Calculated properties

When Sr6In2O (space group Fm-3m, cubic) is calculated with r2SCAN, the electronic DOS in a window of about ±0.2 eV centered on the Fermi energy is 1.125 states/eV per atom.

When Nd2CuO4 (space group I4/mmm) (at 1.5 GPa) is calculated with r²SCAN-L, the electronic DOS in a window of about ±0.2 eV centered on the Fermi energy is 1.230 states/eV per atom, the spin polarization ratio near the Fermi energy is 93.41 % and the largest local magnetic moment (spin contribution) is 2.732 Bohr magnetons. Experiment gives Nd2CuO4 (I4/mmm) an ordered moment of 1.3 μB (for Nd, roughly, at 0.4 K, by neutron scattering, on a single crystal).

When Hf3IrAu2Al3 (space group P-62m) (at 12 GPa) is calculated with PBEsol, the electronic DOS in a window of about ±0.2 eV centered on the Fermi energy is 0.451 states/eV per atom.

When In2Ga2N3As (space group P3m1, trigonal) (uniaxially strained by -0.8% along [0001]) is calculated with r2SCAN, the electronic DOS in a window of about ±0.2 eV centered on the Fermi energy is 0.064 states/eV per atom, the E_strained − E_unstrained is 0.619 meV per atom and the longitudinal stress in uniaxial tension (+) or compression (−) is -1.514 GPa.

We ran rev-vdW-DF2 on WV2Se4Te2 (space group P3m1, trigonal) (FM) and found that its electronic DOS in a window of about ±0.2 eV centered on the Fermi energy is 0.463 states/eV per atom, its spin polarization ratio near the Fermi energy is -36.80 % and its largest local magnetic moment (spin contribution) is 0.898 Bohr magnetons.

When MnNi7 (space group Fm-3m, cubic) (pressurized to 4 GPa) is calculated with HSE06, the electronic DOS in a window of about ±0.2 eV centered on the Fermi energy is 0.341 states/eV per atom, the spin polarization ratio near the Fermi energy is -27.64 % and the largest local magnetic moment (spin contribution) is 3.887 Bohr magnetons.

When Sr2Ni2GeSi (space group P4mm) is calculated with vdW-DF2, the electronic DOS in a window of about ±0.2 eV centered on the Fermi energy is 0.635 states/eV per atom.

When 1T-TiTe2 (space group P-3m1) (+1% uniaxial strain along [11-20]) is calculated with TASK, the electronic DOS in a window of about ±0.2 eV centered on the Fermi energy is 0.357 states/eV per atom and the mean magnitude of the group velocity on the Fermi surface is 3.890 10⁵ m/s.

When ScGa (space group Pnma) is calculated with LDA, the electronic DOS in a window of about ±0.2 eV centered on the Fermi energy is 0.846 states/eV per atom.

We ran LDA on elemental tantalum (Ta) (space group Fd-3m, cubic) and found that its electronic DOS in a window of about ±0.2 eV centered on the Fermi energy is 0.991 states/eV per atom.

We ran PBEsol on Sc4AsSe3 (space group Cmmm, orthorhombic) and found that its electronic DOS in a window of about ±0.2 eV centered on the Fermi energy is 0.471 states/eV per atom.

When TaNbIr6 (space group P-6m2, hexagonal) (biaxial ε_∥ = +4.5%, (0001) plane) is calculated with vdW-DF-C09, the electronic DOS in a window of about ±0.2 eV centered on the Fermi energy is 0.472 states/eV per atom.

We ran LDA on Ir2Cu3Al3 (space group P3m1) (+1.5% biaxial strain in the (0001) plane, other dimensions held) and found that its electronic DOS in a window of about ±0.2 eV centered on the Fermi energy is 0.310 states/eV per atom.

When CoCu (space group P-3m1, trigonal) (pressurized to 10 GPa) is calculated with SCAN+rVV10, the electronic DOS in a window of about ±0.2 eV centered on the Fermi energy is 0.581 states/eV per atom, the spin polarization ratio near the Fermi energy is -53.96 % and the largest local magnetic moment (spin contribution) is 1.823 Bohr magnetons.

When LiAgInTaTe4 (space group P222, orthorhombic) is calculated with LDA, the electronic DOS in a window of about ±0.2 eV centered on the Fermi energy is 0.476 states/eV per atom.

We ran optB88-vdW on B2 IrAl (+1.5% biaxial strain parallel to (111), zero out-of-plane strain) and found that its electronic DOS in a window of about ±0.2 eV centered on the Fermi energy is 0.434 states/eV per atom, its E_strained − E_unstrained is 9.579 meV per atom and its average of the two in-plane principal stresses (tension taken as positive) is 6.914 GPa.

When MnFePt2Ni4 (space group Pmm2, orthorhombic) (biaxial ε_∥ = -0.8%, (001) plane) is calculated with r2SCAN, the electronic DOS in a window of about ±0.2 eV centered on the Fermi energy is 0.480 states/eV per atom, the spin polarization ratio near the Fermi energy is -40.04 % and the largest local magnetic moment (spin contribution) is 3.709 Bohr magnetons.

We ran revTPSS on LaAu4Sn (space group F-43m) and found that its electronic DOS in a window of about ±0.2 eV centered on the Fermi energy is 0.378 states/eV per atom.

When Ni5Ge2Si3 (space group P2/m, monoclinic) is calculated with LDA (VWN), the electronic DOS in a window of about ±0.2 eV centered on the Fermi energy is 0.407 states/eV per atom.

When Nb2Pt5Al (space group Pmmm, orthorhombic) is calculated with MS-B86bl, the electronic DOS in a window of about ±0.2 eV centered on the Fermi energy is 0.950 states/eV per atom.

We ran r2SCAN on Mn2Fe3Co2 (space group Cm, monoclinic) ([010], [001] shear strain component = +5.4%) and found that its electronic DOS in a window of about ±0.2 eV centered on the Fermi energy is 0.560 states/eV per atom, its spin polarization ratio near the Fermi energy is -49.40 % and its largest local magnetic moment (spin contribution) is 3.513 Bohr magnetons.

When Ti3CrTe6 (space group R-3, rhombohedral) is calculated with r²SCAN+rVV10, the electronic DOS in a window of about ±0.2 eV centered on the Fermi energy is 0.593 states/eV per atom, the spin polarization ratio near the Fermi energy is 67.31 % and the largest local magnetic moment (spin contribution) is 3.669 Bohr magnetons.

We ran r2SCAN on CaNi2AlAs (space group I-4m2, tetragonal) and found that its electronic DOS in a window of about ±0.2 eV centered on the Fermi energy is 0.511 states/eV per atom.

We ran HSE06 on VPb2 (space group P6222, hexagonal) (remark: not the ground state) and found that its electronic DOS in a window of about ±0.2 eV centered on the Fermi energy is 0.415 states/eV per atom, its spin polarization ratio near the Fermi energy is -1.48 % and its largest local magnetic moment (spin contribution) is 3.272 Bohr magnetons.